DFT results

* trigonal HfZr2N3 [P-3m1, No. 164]: PBE+rVV10L average DOS within approximately ±0.2 eV of the Fermi level 0.313 states/eV per atom
* sellaite (MgF2), at 10 GPa: GW (G0W0 from PBEsol) theoretical band gap 12.07 eV; vs lab value: MgF2 (P42/mnm) at ambient pressure: band gap = 12.2 eV
* 1T-TiTe2, -1.2% uniaxial strain along [1-100]: DFT-LDA volume 25.3 Å3/atom; vs lab value: unstrained TiTe2 (P-3m1): volume = 26.76 Å³/atom (diffraction)
* tetragonal Ba4BiSb [I4mm, No. 107], -2.4% biaxial strain in the (001) plane: r2SCAN+D3(BJ) average DOS within approximately ±0.2 eV of the Fermi level 0.515 states/eV per atom